Computed values

- Mn-Fe compound Mn3Fe13 (space group Amm2, No. 38): DFT (r2SCAN) cell volume per atom 12 A^3/atom
- Ti-Mo-Au compound Ti2MoAu (space group Fm-3m, No. 225): DFT (r2SCAN) formation enthalpy -0.3 eV/atom
- V5S4 (vanadium sulfide) (space group I4/m, No. 87): DFT (r2SCAN) magnetization M 0.0 μB per atom
- La-Ni-Pt compound LaNi4Pt (space group Cmmm, No. 65): DFT (r2SCAN) cell volume per atom 15 A^3/atom
- AgCdGaTe3 (silver cadmium gallium telluride) (space group Cm, No. 8): hybrid DFT (HSE06) calculated lowest direct bandgap 0.71 eV, calculated Eg^SOC 0.56 eV
- LaPt2Zn9 (space group I41/amd), (110) surface: DFT (r2SCAN) surface formation energy 1.1 J m⁻²
- Sb3Te2 (space group P-3m1, No. 164): DFT (PBEsol) formation enthalpy -0.1 eV/atom
- Ti2Ga (space group P63/mmc), (10-12) surface: DFT (r2SCAN) surface formation energy 2.0 J m⁻²
- CsAg3Se2 (cesium silver selenide) (space group C2/m, No. 12): hybrid DFT (HSE06) calculated band gap Eg 1.0 eV
- Sr-Rh-Sn compound SrRhSn4 (space group Cmcm, No. 63), (010) surface: RPBE ΔE_CO* (RPBE) -0.26 eV
- BiInO4 (bismuth indium oxide) (space group Cmmm, No. 65): DFT (r2SCAN) calculated density 8.03 g/cc, decomposition energy ΔEd (compound minus competing phases) 27 meV per atom, E_coh per atom 3.97 eV/atom
- Ho-Tl compound Ho5Tl3 (space group I4/mcm, No. 140), (213) surface: DFT (r2SCAN) (remark: perhaps lowered by a distortion) surface formation energy 1.1 J m⁻²
- Na-Cu-In compound NaCu6In6 (space group Immm, No. 71): DFT (r2SCAN) bulk elastic modulus 85 GPa
- BaCu2SnSe4 (space group Ama2): DFT (PBEsol) cell volume per atom 26 A^3/atom [experiment: volume 26.37 Å³/atom (298 K, diffraction)]
- TmFe2Al (space group P63/mmc): DFT (r2SCAN) (remark: 4f moments left out) magnetization M 0.0 μB per atom
- Ba3Co10O17 (space group R-3m), (10-14) surface, slab: large: RPBE ΔE_CH3* (RPBE) 0.32 eV